First-principles data

Calculations on rhombohedral As2Ga3InSb2 in R3m with GGA-PBEsol (remark: doubtful) yield a c-axis lattice thermal conductivity at room temperature of 10.92 W/m·K.

With GGA-PBEsol, we obtain for trigonal C4HfSiZr2 in P3m1 (remark: doubtful) a c-axis lattice thermal conductivity at room temperature of 9.945 W/m·K.

Calculations on rhombohedral AlAsIn4P4 in R3m with GGA-PBEsol (remark: doubtful) yield a c-axis lattice thermal conductivity at room temperature of 13.53 W/m·K.

Calculations on Cd5S3Se2 in R3m with GGA-PBEsol (remark: doubtful) yield a c-axis lattice thermal conductivity at room temperature of 5.245 W/m·K.

Calculations on CdHgS2 in P3m1 (2 + 2 superlattice) with GGA-PBEsol (remark: doubtful) yield a c-axis lattice thermal conductivity at room temperature of 1.588 W/m·K.

With r²SCAN, we obtain for Cd7S6Se in R3m (remark: doubtful) a c-axis lattice thermal conductivity at room temperature of 7.376 W/m·K.

With r²SCAN, we obtain for trigonal CdMg2P2 in P3m1 (remark: doubtful: two programs disagree under PBEsol) a c-axis lattice thermal conductivity at room temperature of 1.473 W/m·K.

Calculations on tetragonal Al3BN2P2 in P-4m2 with r²SCAN (remark: doubtful) yield a c-axis lattice thermal conductivity at room temperature of 70.45 W/m·K.

With GGA-PBEsol, we obtain for rhombohedral Cd4STe3 in R3m (remark: doubtful) a c-axis lattice thermal conductivity at room temperature of 3.027 W/m·K.

Measurements on unstrained BN (hexagonal, P63/mmc) find a thermal conductivity of 3 W/(m K) (along c, approximate value). With rev-vdW-DF2, we obtain for h-BN ((0001) plane strained biaxially by +2.4%) (remark: doubtful: two programs disagree under rev-vdW-DF2) a c-axis lattice thermal conductivity at room temperature of 10.67 W/m·K.

With GGA-PBEsol, we obtain for ScTaO4 in I-4m2 (-2.25% uniaxial strain along [001]) (remark: doubtful: two programs disagree under PBEsol) a c-axis lattice thermal conductivity at room temperature of 4.506 W/m·K.

With GGA-PBEsol, we obtain for rhombohedral Al2CO in R-3m (pressurized to 3 GPa) (remark: doubtful) a c-axis lattice thermal conductivity at room temperature of 16.33 W/m·K.

Calculations on trigonal CdHg2S3 in P3m1 with r²SCAN (remark: doubtful: two programs disagree under PBEsol) yield a c-axis lattice thermal conductivity at room temperature of 0.910 W/m·K.

Measurements on unstrained CaZn2P2 (P-3m1) find a thermal conductivity of 3.3 W/(m K) (295 K, experimental lattice thermal conductivity). With GGA-PBEsol, we obtain for CaZn2P2 in P-3m1 (-1.5% biaxial strain in the (0001) plane) (remark: doubtful) a c-axis lattice thermal conductivity at room temperature of 5.211 W/m·K.

In the lab, Se2Sn (P-3m1) at ambient pressure shows a thermal conductivity of 0.9 W/(m K) (single crystal, along c, 300 K, laser flash). Calculations on CdI2-type Se2Sn (pressurized to 4 GPa) with r²SCAN+D3(BJ) (remark: doubtful) yield a c-axis lattice thermal conductivity at room temperature of 3.319 W/m·K.

Calculations on trigonal AlGa3P3Sb in P3m1 with GGA-PBEsol (remark: doubtful) yield a c-axis lattice thermal conductivity at room temperature of 9.573 W/m·K.

Calculations on rhombohedral CdHg3S3Se in R3m with GGA-PBEsol (remark: doubtful) yield a c-axis lattice thermal conductivity at room temperature of 0.636 W/m·K.

With GGA-PBEsol, we obtain for rhombohedral Al3As4In in R3m (remark: doubtful) a c-axis lattice thermal conductivity at room temperature of 10.73 W/m·K.

Calculations on rhombohedral Cd3SeTe3Zn in R3m with r²SCAN (remark: doubtful) yield a c-axis lattice thermal conductivity at room temperature of 3.187 W/m·K.

Experimentally, Si0.75Ge0.25 (alloy, amorphous) has a thermal conductivity of 0.76 W/(m K) (298 K, sputtered film, out-of-plane). With GGA-PBEsol, we obtain for tetragonal GeSi3 in P-4m2 (pressurized to 0.5 GPa) (remark: doubtful: two programs disagree under PBEsol) a c-axis lattice thermal conductivity at room temperature of 65.25 W/m·K.

With GGA-PBEsol, we obtain for trigonal Si7Sn in P3m1 (remark: doubtful) a c-axis lattice thermal conductivity at room temperature of 13.69 W/m·K.

Calculations on Cd2Hg3Zn3Te8 in P3m1 with r²SCAN (remark: doubtful) yield a c-axis lattice thermal conductivity at room temperature of 0.754 W/m·K.

Measurements on MgO3Si (enstatite, Pbca) find a thermal conductivity of 4.5 W/(m K) (298 K, average of literature measurements, mostly 20-35 C). Calculations on ilmenite-type MgO3Si with rev-vdW-DF2 (remark: doubtful: two programs disagree under rev-vdW-DF2) yield a c-axis lattice thermal conductivity at room temperature of 19.62 W/m·K.

Calculations on rhombohedral S6SeZn7 in R3m with GGA-PBEsol (remark: doubtful) yield a c-axis lattice thermal conductivity at room temperature of 17.94 W/m·K.

Calculations on tetragonal Ag2GeMgS4 in P-42m with GGA-PBEsol (remark: doubtful) yield a c-axis lattice thermal conductivity at room temperature of 1.043 W/m·K.

With GGA-PBEsol, we obtain for rhombohedral Ge11Pb3 in R3m (remark: doubtful; metallic, and in good metals electrons carry most of the heat; the lattice part leaves out scattering by electrons, so may be too high) a c-axis lattice thermal conductivity at room temperature of 2.706 W/m·K.

Calculations on In2Ga2Al3N7 in R3m with r²SCAN (remark: doubtful) yield a c-axis lattice thermal conductivity at room temperature of 28.70 W/m·K.

With r²SCAN, we obtain for rhombohedral As4Ga4HgS in R3m (remark: doubtful) a c-axis lattice thermal conductivity at room temperature of 1.879 W/m·K.

With GGA-PBEsol, we obtain for rhombohedral CdO3Sn in R3c (remark: doubtful: two programs disagree under PBEsol) a c-axis lattice thermal conductivity at room temperature of 6.809 W/m·K and an average κ_L at room temperature (isotopically pure) of 7.164 W/m·K.

With r²SCAN+D3(BJ), we obtain for rhombohedral Cl2Mg2S in R-3m (remark: doubtful) a c-axis lattice thermal conductivity at room temperature of 1.138 W/m·K.

Calculations on rhombohedral Cd4Mg2S7Zn in R3m with r²SCAN (remark: doubtful) yield a c-axis lattice thermal conductivity at room temperature of 6.276 W/m·K.

Calculations on rhombohedral CdMgSe2 in R3m with r²SCAN (remark: doubtful) yield a c-axis lattice thermal conductivity at room temperature of 6.810 W/m·K.